Calculated properties

Calculations on Pt4Cu3CaO12 [Im-3] with r²SCAN yield a volume per atom of 10.6 Å3/atom. As measured, it has a volume of 10.50 Å³/atom (diffraction).
With r²SCAN, we obtain for Hg8MnO [C2/m] a volume per atom of 24.2 Å3/atom.
With r²SCAN, we obtain for Pb4LiCs3 [Cmcm] a volume per atom of 47.5 Å3/atom.
With r²SCAN, we obtain for OsYCa2O6 [P21/c] a volume per atom of 12.8 Å3/atom.
With r²SCAN+D4, we obtain for CdZn(OH)4 [Pm] a volume per atom of 8.8 Å3/atom.
With r²SCAN+D3, we obtain for KSb [P21/c] a volume per atom of 37.3 Å3/atom. Measurements on KSb (P21/c) find a volume of 37.95 Å³/atom (diffraction).
With GGA-PBEsol, we obtain for Bi2Ir [Pnnm] a volume per atom of 24.9 Å3/atom.
With r²SCAN, we obtain for Co4Hf3Si4 [Immm] a volume per atom of 13.7 Å3/atom.
Calculations on Ti3Pt4 [R-3] with GGA-PBE yield a volume per atom of 16.0 Å3/atom.
Calculations on SbOCl9 [R3] with r²SCAN+D4 yield a volume per atom of 26.6 Å3/atom.
With GGA-PBE, we obtain for FeMgKH7 [Cmme] a volume per atom of 9.9 Å3/atom.
Calculations on SnCdMg [F-43m] with r²SCAN yield a volume per atom of 26.1 Å3/atom.
With GGA-PBEsol, we obtain for Cu2LaBaO5 [P4/mmm] a volume per atom of 12.8 Å3/atom.
With r²SCAN+U, we obtain for MnBr2 [Pnnm] a volume per atom of 27.1 Å3/atom.
With r²SCAN, we obtain for EuCe2BaO6 [Pmc21] a volume per atom of 16.4 Å3/atom.
Calculations on TaRbF6 [P63/mmc] with r²SCAN yield a volume per atom of 26.1 Å3/atom.
With GGA-PBEsol, we obtain for Mo4GaS8 [F-43m] a volume per atom of 17.4 Å3/atom. When Mo4GaS8 (F-43m) is measured, the volume is 17.77 Å³/atom (diffraction).
Calculations on Zn2Se2·5H2O [C2] with r²SCAN+D4 yield a volume per atom of 11.6 Å3/atom.
Calculations on CoRb2I4 [P21/m] with r²SCAN+U+rVV10 yield a volume per atom of 42.1 Å3/atom. Experimentally, it has a volume of 43.51 Å³/atom (diffraction).
With r²SCAN+U, we obtain for MnF2 [Pmn21] a volume per atom of 11.9 Å3/atom. In experiments on MnF2 (P42/mnm), the volume is 13.10 Å³/atom (diffraction).
With GGA-PBE, we obtain for Bi5Br9F6 [P3] a volume per atom of 28.0 Å3/atom.
With r²SCAN+U, we obtain for VCdF6 [R-3] a volume per atom of 13.7 Å3/atom.
With r²SCAN, we obtain for Cr2Fe3Ni9P7 [P-6] a volume per atom of 11.3 Å3/atom.
With r²SCAN+rVV10, we obtain for Hg4O3Br [P-1] a volume per atom of 19.9 Å3/atom.